## CdCl2-type NiI2 [R-3m, no. 166], two-dimensional structure, 2 monolayers
LDA results
remark: not the ground state
ionization energy: 5.3 eV

## Ge2STe (010) surface [Cm, no. 8], slab thickness = 11.9 Å
TPSS results
ionization energy: 4.8 eV

## pyrite-type MgF2 (001) surface, slab thickness = 5.0 Å
PBEsol results
ionization energy: 8.3 eV

## Ge2SiC (11-20) surface [P3m1, no. 156], slab thickness = 3.5 Å
r²SCAN+rVV10 results
ionization energy: 4.6 eV

## hexagonal Na3Sb (0001) surface [P63/mmc, no. 194], slab thickness = 19.1 Å
PBE results
ionization energy: 2.8 eV
experiment: Na3Sb (P63/mmc): ionisation energy 3.1 eV (film, effective photoemission threshold of photocathode)

## polar orthorhombic ZrO2 (100) surface, slab thickness = 5.3 Å
PBE results
ionization energy: 7.2 eV

## HgCd5S6 (010) surface [Cm, no. 8], slab thickness = 12.6 Å
PBE results
ionization energy: 5.9 eV

## rhombohedral Al4C3 (10-11) surface, slab thickness = 11.5 Å
PBEsol results
ionization energy: 4.2 eV

## GeSiN2O (001) surface [P21, no. 4], slab thickness = 9.6 Å
PW91 results
ionization energy: 6.5 eV

## TaYO4 (100) surface [I-4m2, no. 119], slab thickness = 6.0 Å
PBEsol results
ionization energy: 5.7 eV

## Sb2Se3, two-dimensional structure
revPBE+D3(BJ) results
ionization energy: 5.3 eV

## Al5GaN6 (10-10) surface [P31m, no. 157], slab thickness = 14.1 Å
HSE06@PBE results
ionization energy: 6.8 eV

## rutile (TiO2), (100) surface, slab thickness = 9.3 Å
PBE results
ionization energy: 7.7 eV
experiment: TiO2 (P42/mnm): ionisation energy 8.2 eV ((110) face)

## GaAlIn3N2As3 (010) surface [Cm, no. 8], slab thickness = 5.8 Å
r2SCAN results
ionization energy: 5.2 eV

## ScGe2SbSe5 [P3m1, no. 156], two-dimensional structure, layer number N = 1
rSCAN results
remark: doubtful
ionization energy: 5.0 eV

## VTiO4 (010) surface [Cmmm, no. 65], slab thickness = 6.6 Å
vdW-DF2 results
ionization energy: 5.7 eV

## V2MgO6 (010) surface [C2/m, no. 12], slab thickness = 3.5 Å
PBEsol results
ionization energy: 7.4 eV

## hexagonal GaS, two-dimensional structure, 4 monolayers
PBE0@PBE results
ionization energy: 6.5 eV
experiment: GaS (P63/mmc): ionisation energy 6.5 eV (ultraviolet photoemission in ultrahigh vacuum)

## Ge4TeSe3, two-dimensional structure
HSE06 results
ionization energy: 4.7 eV

## ScKO2 (11-20) surface [R-3m, no. 166], slab thickness = 4.8 Å
HSE06 results
ionization energy: 4.5 eV

## Hf2ZrSe6, sheet
PBEsol results
ionization energy: 5.5 eV

## PtSnS4 [C2/m, no. 12], two-dimensional structure, layer number N = 1
LDA results
ionization energy: 6.3 eV

## ZrHfO4 (010) surface [Pc, no. 7], slab thickness = 10.5 Å
PBEsol results
ionization energy: 7.2 eV

## SnMgO2 [P21/m], (010) surface, 5.3 Å film
r2SCAN results
ionization energy: 4.7 eV